Computed values

Experiment gives InAs (F-43m) a volume of 27.79 Å³/atom (diffraction). With SevenNet-l3i5 (machine-learned potential), we obtain for zinc-blende InAs (F-43m) a volume of 29.7 Å³/atom.

Calculations on CuPt-ordered AlGaAs₂ (+0.75% uniaxial strain along [0001]) with PET-OMat-S+D3(BJ) (machine-learned potential) yield a lowest optical phonon at the zone centre (negative if imaginary) of 61.28 cm⁻¹.

Calculations on Ni₃IrSi₈ (#123) with LDA yield a formation energy of -0.50 eV/atom.

With PET-OMat-S (machine-learned potential), we obtain for SnCoAu₂ (#187) (remark: not the ground state; doubtful: it relaxed to a cell whose proportions differ from the given one's by over 8%) a volume of 20.4 Å³/atom.